Calculations on WSTe (F-43m) with DFT-HSE06 yield a density of states within about 0.4 eV of the Fermi level of 0.546 states/eV per atom.
With DFT-r2SCAN, we obtain for Mg2LaPd2 (Fmmm) a density of states within about 0.4 eV of the Fermi level of 0.495 states/eV per atom.
With r²SCAN+SOC, we obtain for Hf2ZrGa3Al6 (Fmmm) (biaxially strained by +1.6% in the (001) plane, cell otherwise fixed) a density of states within about 0.4 eV of the Fermi level of 0.288 states/eV per atom, an energy relative to the unstrained cell of 8.009 meV/atom and a mean in-plane stress, positive in tension of 4.481 GPa.
With DFT-r2SCAN, we obtain for Pt2SO (Fmmm) a density of states within about 0.4 eV of the Fermi level of 0.154 states/eV per atom, a shear modulus (Hill average) of 36.13 GPa, a Young's modulus (Hill average) of 100.9 GPa, a highest zone-centre vibration of the computed cell of 538.5 cm⁻¹, an energy of mixing from PtS and PtO in the P42/mmc structure of 57.29 meV/atom and a Poisson's ratio (Hill average) of 0.397.
With SG4, we obtain for V4Ru6ZnIn (I4/mmm) a density of states within about 0.4 eV of the Fermi level of 0.813 states/eV per atom and an energy of mixing from V2Ru3Zn and V2Ru3In in the P4/mmm structure of 2.782 meV/atom.
Calculations on HfGe (Pnma) with DFT-r2SCAN yield a density of states within about 0.4 eV of the Fermi level of 0.260 states/eV per atom and a highest zone-centre vibration of the computed cell of 243.2 cm⁻¹.
With DFT-PBEsol, we obtain for MnFe2Sn3 (Cmmm) a density of states within about 0.4 eV of the Fermi level of 0.742 states/eV per atom, a spin polarisation near the Fermi level of -34.37 % and a largest spin moment on one atom of 2.258 μB.
Calculations on La6Sn2ON (Fm-3m) with DFT-r2SCAN yield a density of states within about 0.4 eV of the Fermi level of 0.783 states/eV per atom, a highest zone-centre vibration of the computed cell of 345.9 cm⁻¹ and an energy of mixing from La3SnO and La3SnN in the Pm-3m structure of -13.47 meV/atom.
Calculations on La2Ag2ZnHgGa4 (C222) with DFT-r2SCAN yield a density of states within about 0.4 eV of the Fermi level of 0.381 states/eV per atom, a highest zone-centre vibration of the computed cell of 230.3 cm⁻¹ and an energy of mixing from LaAgZnGa2 and LaAgHgGa2 in the I-4m2 structure of -2.633 meV/atom.
With DFT (LDA), we obtain for ordered NiSn1.25Ge0.75 (P-43m) (+0.8% uniaxial deformation along [001]) (remark: doubtful) a density of states within about 0.4 eV of the Fermi level of 0.357 states/eV per atom.
With DFT-HSE06, we obtain for NbVN2 (P-6) a density of states within about 0.4 eV of the Fermi level of 0.060 states/eV per atom.
Calculations on monoclinic wolframite-type CuWO4 (P2/c) (+3% biaxial strain in the (010) plane, other dimensions held) with DFT (LDA) (remark: not the ground state) yield a density of states within about 0.4 eV of the Fermi level of 0.307 states/eV per atom, a spin polarisation near the Fermi level of -19.76 % and a largest spin moment on one atom of 0.513 μB. Experiment gives unstrained CuWO4 (triclinic cuproscheelite, P-1) an ordered moment of 0.67 μB (for Cu).